compound	symmetry	case	theory	result	observed
HfLa2BaO6	R32, No. 155	at p = 6 GPa	PBEsol	lattice constant a 6.168 Å; lattice constant c 14.75 Å; density 7.071 g/cm³; mean distance to the nearest neighbour 2.155 Å; mean distance from the La site to its 6 nearest neighbours 2.351 Å	-
VMgLiO4	Cmcm, No. 63	-	PBE+U	lattice constant a 5.707 Å; lattice constant b 8.696 Å; lattice constant c 6.292 Å	a = 5.628, b = 8.612, c = 6.238 Å (293 K, diffraction, on the paper's own axes)
ZrHf2CN2	C2, No. 5	biaxial ε∥ = +1.2%, (001) plane	PBE	lattice constant a 5.688 Å; lattice constant b 9.874 Å; lattice constant c 5.592 Å; density 10.96 g/cm³; mean distance to the nearest neighbour 2.286 Å; shortest distance from Hf to its first shell of neighbours 2.276 Å	-
MoWSe4	P-3m1, No. 164	biaxial ε∥ = +4.5%, (0001) plane	PBE+D3(BJ)	lattice constant a 3.427 Å; lattice constant c 25.09 Å; density 7.753 g/cm³; mean distance to the nearest neighbour 2.563 Å; shortest distance from W to its first shell of neighbours 2.566 Å; longest distance from W to its first shell of neighbours 2.566 Å	-
VWO4	Cmmm, No. 65	-	PBEsol	lattice constant a 6.627 Å; lattice constant b 6.789 Å; lattice constant c 2.773 Å; density 7.953 g/cm³; mean distance to the nearest neighbour 1.939 Å; shortest distance from V to its first shell of neighbours 1.940 Å	-
HfTi2CN2	Imm2, No. 44	uniaxial strain ε = +0.5% along [100]	PBEsol	lattice constant a 3.096 Å; lattice constant b 4.329 Å; lattice constant c 9.237 Å; density 8.430 g/cm³; mean distance to the nearest neighbour 2.137 Å; shortest distance from Ti to its first shell of neighbours 2.116 Å	-
VOF3	Pnc2, No. 30	biaxial ε∥ = +1.5%, (100) plane	PBE+D3(BJ)	lattice constant a 4.868 Å; lattice constant b 4.998 Å; lattice constant c 11.67 Å; density 2.900 g/cm³; mean distance to the nearest neighbour 1.777 Å; shortest distance from F to its first shell of neighbours 1.722 Å	unstrained VOF3 (phase not stated): density 2.459 g/cm³ (293 K, pycnometry)
TiHfO4	P4/nbm, No. 125	biaxial ε∥ = -0.8%, (001) plane	PBEsol	lattice constant a 4.987 Å; lattice constant c 4.876 Å; density 7.950 g/cm³; mean distance to the nearest neighbour 1.914 Å; shortest distance from Ti to its first shell of neighbours 1.864 Å; longest distance from Ti to its first shell of neighbours 1.864 Å	unstrained TiHfO4 (Pbcn): density 7.21 g/cm³